Comparing methods with experiment: formation energy

o-LiBH4
- measured: -184.7 kJ/mol, or -0.319 eV/atom (formation enthalpy, 298 K)
- measured: -190.8 kJ/mol, or -0.3296 eV/atom (formation enthalpy, 298 K)
- measured: -45.6 kcal/mol, or -0.33 eV/atom (formation enthalpy, 298 K)
- calculated, DFT (r2SCAN): -0.374 eV/atom
- calculated, DFT-PBEsol: -0.343 eV/atom
- calculated, optB86b-vdW: -0.349 eV/atom
- calculated, HSEsol: -0.368 eV/atom
- calculated, PBE0: -0.36 eV/atom
- calculated, DFT-PBE: -0.338 eV/atom
- calculated, hybrid DFT (HSE06): -0.359 eV/atom
- calculated, DFT (LDA): -0.414 eV/atom

Mg10Si3O14(OH)4 (Pnnm)
- measured: -9328 kJ/mol, or -2.762 eV/atom (formation enthalpy, superhydrous B, 298 K, drop-solution calorimetry)
- calculated, DFT (r2SCAN): -2.704 eV/atom

dolomite CaMg(CO3)2 (R-3)
- measured: -2326.3 kJ/mol, or -2.411 eV/atom (formation enthalpy, dolomite, 298 K)
- calculated, revPBE: -2.025 eV/atom
- calculated, BLYP: -2.216 eV/atom
- calculated, DFT (LDA): -2.475 eV/atom
- calculated, hybrid DFT (HSE06): -2.239 eV/atom
- calculated, PBE0: -2.247 eV/atom
- calculated, vdW-DF2: -2.359 eV/atom
- calculated, RPA, on the r2SCAN structure: -2.35 eV/atom
- calculated, DFT (r2SCAN): -2.328 eV/atom

CsBr3 (Pnma)
- measured: -432.6 kJ/mol, or -1.121 eV/atom (formation enthalpy, 298.15 K, National Bureau of Standards evaluation of measurements)
- calculated, PET-OMat-S+D3(BJ) (machine-learned potential): -1.306 eV/atom
- calculated, DFT (r2SCAN): -1.103 eV/atom
- calculated, DFT-PBEsol: -1.154 eV/atom
- calculated, r2SCAN+rVV10: -1.102 eV/atom
- calculated, hybrid DFT (HSE06): -1.092 eV/atom

In4Te3 (Pnnm)
- measured: -235.5 kJ/mol, or -0.3487 eV/atom (formation enthalpy, powder, 298.15 K, bomb calorimetry of the reaction with Te to InTe)
- calculated, DFT (LDA): -0.248 eV/atom
- calculated, HSEsol: -0.353 eV/atom
- calculated, optB86b-vdW: -0.268 eV/atom
- calculated, DFT-PBE: -0.285 eV/atom
- calculated, DFT (r2SCAN): -0.398 eV/atom
- calculated, rev-vdW-DF2: -0.272 eV/atom
- calculated, hybrid DFT (HSE06): -0.372 eV/atom
- calculated, DFT-PBEsol: -0.248 eV/atom

CrB-type VB
- measured: -138.49 kJ/mol, or -0.71768 eV/atom (formation enthalpy, 298 K)
- measured: -33.1 kcal/mol, or -0.718 eV/atom (formation enthalpy, 298 K)
- calculated, DFT-PBE: -0.858 eV/atom
- calculated, DFT-PBEsol: -0.906 eV/atom
- calculated, r2SCAN+rVV10: -0.931 eV/atom
- calculated, DFT (LDA): -0.905 eV/atom
- calculated, DFT (r2SCAN): -0.917 eV/atom
- calculated, PET-OMAD-S (machine-learned potential): -0.905 eV/atom
- calculated, hybrid DFT (HSE06): -1.003 eV/atom
- calculated, vdW-DF3-opt2: -0.872 eV/atom

Heusler Ni2HfAl
- measured: -232.8 kJ/mol, or -0.6032 eV/atom (formation enthalpy, high-temperature direct synthesis calorimetry)
- calculated, MACE-MPA-0 (a learned potential that was trained on PBE), at its own relaxed structure and not DFT's: -0.633 eV/atom
- calculated, PBE0: -0.636 eV/atom
- calculated, MS2: -0.594 eV/atom
- calculated, LAK: -0.573 eV/atom
- calculated, DFT (r2SCAN): -0.636 eV/atom
- calculated, OFR2: -0.63 eV/atom
- calculated, DFT-PBEsol: -0.639 eV/atom
- calculated, hybrid DFT (HSE06): -0.636 eV/atom

Na3CrCl6 (P-31c)
- measured: -415.7 kcal/mol, or -1.803 eV/atom (formation enthalpy)
- calculated, PET-OMat-S (machine-learned potential): -1.717 eV/atom
- calculated, DFT-PBEsol: -1.58 eV/atom
- calculated, r2SCAN+U: -1.818 eV/atom
- calculated, DFT (r2SCAN): -1.868 eV/atom

kesterite Cu2ZnSnSe4 (I-4)
- measured: -391.91 kJ/mol, or -0.50773 eV/atom (formation enthalpy, 298 K, calorimetry from elements)
- measured: -392 kJ/mol, or -0.5079 eV/atom (formation enthalpy, calorimetry of direct synthesis from the elements)
- calculated, hybrid DFT (HSE06): -0.529 eV/atom
- calculated, DFT (r2SCAN): -0.475 eV/atom
- calculated, DFT-PBE: -0.401 eV/atom
- calculated, DFT-PBEsol: -0.369 eV/atom
- calculated, DFT (LDA): -0.367 eV/atom
- calculated, PET-OMat-S (machine-learned potential): -0.394 eV/atom
- calculated, PBE+D3(BJ): -0.258 eV/atom
- calculated, PBEsol+D3(BJ): -0.21 eV/atom

YTaO4 (P2/c)
- measured: -2067 kJ/mol, or -3.571 eV/atom (formation enthalpy, M' monoclinic, powder, 298 K, oxide melt solution calorimetry with literature oxide enthalpies)
- calculated, DFT (LDA): -3.671 eV/atom
- calculated, r2SCAN+rVV10: -3.627 eV/atom

PbFCl-type GdOCl
- measured: -980.7 kJ/mol, or -3.388 eV/atom (formation enthalpy, powder, average of published experimental values)
- calculated, GAM: -2.759 eV/atom
- calculated, hybrid DFT (HSE06): -2.475 eV/atom
- calculated, r2SCAN+rVV10: -3.466 eV/atom
- calculated, DFT (r2SCAN): -3.379 eV/atom
- calculated, DFT-PBE: -3.06 eV/atom
- calculated, SevenNet-0 (machine-learned potential): -2.454 eV/atom
- calculated, SevenNet-l3i5 (machine-learned potential): -3.068 eV/atom
- calculated, DFT-PBEsol: -3.179 eV/atom

Pb3O2(SO4) (P21/m)
- measured: -1373.1 kJ/mol, or -1.4231 eV/atom (formation enthalpy, 298 K)
- measured: -334.4 kcal/mol, or -1.45 eV/atom (formation enthalpy, 298 K)
- calculated, DFT (LDA): -1.516 eV/atom
- calculated, rev-vdW-DF2: -1.482 eV/atom
- calculated, DFT (r2SCAN): -1.466 eV/atom
- calculated, r2SCAN+rVV10: -1.505 eV/atom